DFT results

Task: estimate the AM05 result for CoCu5 [Cmmm].
Answer: total magnetic moment per atom 0.2 μB/atom

Q: What does optB88-vdW give for SnCo$_{3}$Fe$_{2}$ [#164] (cell parameters taken from Fe$_{2}$Co$_{3}$Ge)?
A: The total magnetic moment per atom is 1.6 μB/atom.

Task: estimate the PBEsol result for NiTl$_{2}$Br$_{5}$ [#107].
Answer: total magnetic moment per atom 0.1 μB/atom

Task: estimate the r²SCAN+D3(BJ) result for VHfI$_{6}$ [#12] ((0001) in-plane biaxial strain of -0.75%).
Answer: total magnetic moment per atom 0.0 μB/atom

Task: estimate the PBEsol result for MoFe4 [I4/m].
Answer: total magnetic moment per atom 1.6 μB/atom

Task: estimate the HSE06 result for Pd$_{3}$Co [#123].
Answer: total magnetic moment per atom 0.8 μB/atom
Experimentally, Pd3Co (alloy, Fm-3m) has a saturation moment per atom of 0.85 μB (magnetic induction).

Q: What does OFR2 give for ZrCoNiSi2 [I-4m2] (+1% uniaxial strain along [001])?
A: The total magnetic moment per atom is 0.2 μB/atom.

Q: What does HSE06 give for MoNiMn$_{2}$O$_{6}$ [#146] (remark: doubtful)?
A: The total magnetic moment per atom is 0.8 μB/atom.